First-principles data

When rhombohedral Na2HCl [R-3m] is calculated with PBEsol, the cell volume per atom is 18 A^3/atom.

We ran PBEsol on neutral Al_As in tetragonal ordered AlP0.5As0.5 [P-4m2] (32-atom cell, chemical potentials of the pure elements) and found that its E_f is 3.9 eV.

When cubic FeCo2Si [Fm-3m] is calculated with r2SCAN, the net magnetic moment μ is 1.5 μB/atom. Experimentally, it has a saturation moment per atom of 1.492 μB (L2_1 Heusler, 5 K, SQUID magnetometry).

When trigonal CsTlI2 [P-3m1] is calculated with HSE06@PBE, the theoretical electronic band gap is 3.6 eV.

We ran revPBE on the (11-20) surface of breithauptite (NiSb) [P63/mmc] (7.8 Å film) and found that its DOS within ~0.4 eV of EF is 0.636 states/eV per atom.

We ran revPBE on the tetragonal Fe2B(101) surface [I4/mcm] (8.0 Å thick film) and found that its theoretical electronic band gap is 0.0 eV. In the lab, bulk Fe2B (I4/mcm) shows a band gap of 0 eV (a metal, no gap).

We ran MACE-MPA-0 (machine-learned potential) on Si12C10SnGe [Amm2] and found that its S-wave velocity of the polycrystalline material is 5.102 km/s and its θD^el is 735.2 K.

We ran r2SCAN on the orthorhombic YbH2(110) surface (7.4 Å thick film) (remark: 4f levels left out) and found that its CBM depth below vacuum is 1.6 eV.

When a sheet of MoSSe [P-3m1] (5 layers) is calculated with SCAN, the theoretical electronic band gap is 0.8 eV. Measurements on MoSSe (P3m1) find an optical gap of 1.78 eV (film, 1 layer, 0 K, photoluminescence of the neutral exciton).

When the trigonal ordered Ga0.25Al0.75N(11-20) surface [P3m1] (7.8 Å thick film) is calculated with revPBE (remark: doubtful: it includes the strain energy of another functional's geometry), the surface energy is 2.1 J m⁻².

We ran LDA on a 2D form of orthorhombic GeSe (1 monolayer) (remark: doubtful) and found that its cleaving energy is 0.4 J m⁻².

When ilmenite NiTiO3 [R-3] is calculated with PBE, the cell volume per atom is 10 A^3/atom. When it is measured, the volume is 10.08 Å³/atom (diffraction).